Computed values

* rhombohedral CrFeO₃ (R-3, #148), uniaxial strain ε = +2.4% along [0001]: PBE lattice constant a 4.997 Å, lattice constant c 14.05 Å, density 5.110 g/cm³, mean distance to the nearest neighbour 1.943 Å, shortest distance from O to its first shell of neighbours 1.940 Å, longest distance from O to its first shell of neighbours 2.264 Å [experimental value: unstrained CrFeO3 (R-3c): density = 5 g/cm³]
* rhombohedral Hf₂Zr₂CN₂ (R3m, #160), +0.75% (0001) biaxial strain: PBEsol lattice constant a 3.239 Å, lattice constant c 31.59 Å, density 10.06 g/cm³, mean distance to the nearest neighbour 2.258 Å, shortest distance from N to its first shell of neighbours 2.236 Å, longest distance from N to its first shell of neighbours 2.320 Å
* orthorhombic bismuth oxide bromide (Pnma, #62), +2.25% (001) biaxial strain: r2SCAN lattice constant a 7.566 Å, lattice constant b 4.001 Å, lattice constant c 9.186 Å, density 7.282 g/cm³, mean distance to the nearest neighbour 2.451 Å, shortest distance from Bi to its first shell of neighbours 2.141 Å [experimental value: unstrained BiOBr (tetragonal, P4/nmm): density = 8.082 g/cm³ (288 K)]
* MgZn5O6 (P31m): PBE lattice constant a 5.694 Å, lattice constant c 5.285 Å, density 5.005 g/cm³, mean distance to the nearest neighbour 1.996 Å
* monoclinic GaAlP₂ (Cm, #8), uniaxial strain ε = +1.2% along [010]: r2SCAN lattice constant a 14.30 Å, lattice constant b 3.900 Å, lattice constant c 9.178 Å, density 3.212 g/cm³, mean distance to the nearest neighbour 2.364 Å, shortest distance from Al to its first shell of neighbours 2.360 Å
* Co22InC6 (F-43m): PBE lattice constant a 10.38 Å
* tetragonal perovskite SRO (I4/mcm, #140), -2.4% (001) biaxial strain: PBE lattice constant a 5.428 Å, lattice constant c 8.213 Å, density 6.497 g/cm³, mean distance to the nearest neighbour 2.098 Å, shortest distance from O to its first shell of neighbours 1.964 Å, longest distance from O to its first shell of neighbours 2.053 Å [experimental value: unstrained SrRuO3 (orthorhombic, Pnma): density = 6.484 g/cm³]
* rhombohedral PdNi₄ (R-3m, #166), spin polarization neglected: PBEsol lattice constant a 2.546 Å, density 9.997 g/cm³, mean distance to the nearest neighbour 2.445 Å
* trigonal InGa₄AlN₆ (P3m1, #156), uniaxial strain ε = -3% along [0001]: PBEsol lattice constant a 3.245 Å, lattice constant c 15.36 Å, density 5.985 g/cm³, mean distance to the nearest neighbour 1.925 Å, shortest distance from Al to its first shell of neighbours 1.868 Å, longest distance from Al to its first shell of neighbours 1.942 Å
* orthorhombic manganese silicon nitride (Pna2₁, #33), +1.2% (001) biaxial strain: PBEsol lattice constant a 5.223 Å, lattice constant b 6.409 Å, lattice constant c 5.033 Å, density 4.377 g/cm³, mean distance to the nearest neighbour 1.826 Å, shortest distance from Mn to its first shell of neighbours 2.060 Å [experimental value: MnSiN2 (Pna21): a = 5.268, b = 6.513, c = 5.074 Å (293 K, powder XRD, on the paper's own axes); unstrained MnSiN2 (β-NaFeO2 type, Pna21): density = 4.22 g/cm³ (directly measured, not X-ray)]
* monoclinic HfZrTi₂O₈ (Pm, #6), +0.8% (001) biaxial strain: PBE lattice constant a 6.315 Å, lattice constant b 3.956 Å, lattice constant c 9.225 Å, density 3.555 g/cm³, mean distance to the nearest neighbour 1.901 Å, shortest distance from Hf to its first shell of neighbours 1.963 Å
* Mo₂Se₂STe, atomically thin sheet: PBEsol lattice constant a 3.289 Å, lattice constant b 5.681 Å, mean distance to the nearest neighbour 2.484 Å, height between the outermost atoms 3.512 Å
* trigonal Si₃C₂Ge (P3m1, #156): r2SCAN lattice constant a 3.058 Å, lattice constant c 19.35 Å, density 3.833 g/cm³, mean distance to the nearest neighbour 2.062 Å
* orthorhombic CuGaAsBr (I2₁2₁2₁, #24): PBE lattice constant a 5.847 Å, lattice constant b 5.970 Å, lattice constant c 11.41 Å, density 4.803 g/cm³, mean distance to the nearest neighbour 2.447 Å, shortest distance from Cu to its first shell of neighbours 2.353 Å
* rhombohedral NiClI (R3m, #160), at 1 GPa: PBE+D3(BJ) lattice constant a 3.680 Å, lattice constant c 17.62 Å, density 5.327 g/cm³, mean distance to the nearest neighbour 2.522 Å, shortest distance from I to its first shell of neighbours 2.643 Å, longest distance from I to its first shell of neighbours 2.643 Å
* tetragonal Tb₂CoGa₁₂ (P4/nbm, #125): PBE lattice constant a 5.960 Å, lattice constant c 15.64 Å
* tetragonal TaNb₂WRu₂ (P4mm, #99), +0.75% (110) biaxial strain: r2SCAN lattice constant a 3.190 Å, lattice constant c 9.596 Å, density 12.80 g/cm³, mean distance to the nearest neighbour 2.733 Å, shortest distance from Ru to its first shell of neighbours 2.714 Å, longest distance from Ru to its first shell of neighbours 3.249 Å
* cubic Si₄GeC₃ (P-43m, #215), uniaxial strain ε = +2% along [111]: PBE lattice constant a 4.707 Å, density 3.520 g/cm³, mean distance to the nearest neighbour 2.006 Å, shortest distance from Ge to its first shell of neighbours 2.221 Å, longest distance from Ge to its first shell of neighbours 2.234 Å, mean transverse strain -0.310 %
* rhombohedral Ta₄CrC₅ (R-3m, #166), -1% (10-10) biaxial strain: PBEsol lattice constant a 3.133 Å, lattice constant c 36.85 Å, density 13.41 g/cm³, mean distance to the nearest neighbour 2.161 Å, shortest distance from C to its first shell of neighbours 2.086 Å, longest distance from C to its first shell of neighbours 2.233 Å
* La2ScAlO6 (C2/m): r2SCAN lattice constant a 9.580 Å, lattice constant b 5.528 Å, lattice constant c 5.578 Å, density 6.128 g/cm³, mean distance to the nearest neighbour 2.025 Å, β of the conventional cell 125.1 °
* hexagonal tungsten(VI) oxide (P6/mmm, #191), at 10 GPa: PBEsol lattice constant a 7.244 Å, lattice constant c 3.745 Å, density 6.786 g/cm³, mean distance to the nearest neighbour 1.874 Å, shortest distance from O to its first shell of neighbours 1.872 Å, longest distance from O to its first shell of neighbours 1.875 Å [experimental value: WO3 (P21/c) at ambient pressure: density = 7.16 g/cm³ (crystalline, approximate); WO3 (P6/mmm) at ambient pressure: a = 7.298, c = 3.899 Å (diffraction)]
* wurtzite zinc(II) oxide (P6₃mc, #186), +1.5% (11-20) biaxial strain: PBE lattice constant a 3.312 Å, lattice constant c 5.386 Å, density 5.367 g/cm³, mean distance to the nearest neighbour 2.012 Å, shortest distance from Zn to its first shell of neighbours 2.012 Å, longest distance from Zn to its first shell of neighbours 2.023 Å [experimental value: unstrained ZnO (P63mc): a = 3.25, c = 5.21 Å; unstrained ZnO (hexagonal, P63mc): density = 5.66 g/cm³]
* MnP-type nickel monosilicide: PBEsol lattice constant a 5.132 Å, lattice constant b 3.326 Å, lattice constant c 5.537 Å, density 6.098 g/cm³, mean distance to the nearest neighbour 2.265 Å, shortest distance from Ni to another atom 2.265 Å [experimental value: a = 5.175, b = 3.332, c = 5.609 Å (diffraction, on the paper's own axes), density = 5.86 g/cm³ (B31 (MnP type))]
* CdMn3Te4 (P-3m1), at 4.5 GPa: PBE lattice constant a 4.047 Å, lattice constant c 12.96 Å, density 7.117 g/cm³, mean distance to the nearest neighbour 2.822 Å, shortest distance from Te to its first shell of neighbours 2.791 Å, longest distance from Te to its first shell of neighbours 2.975 Å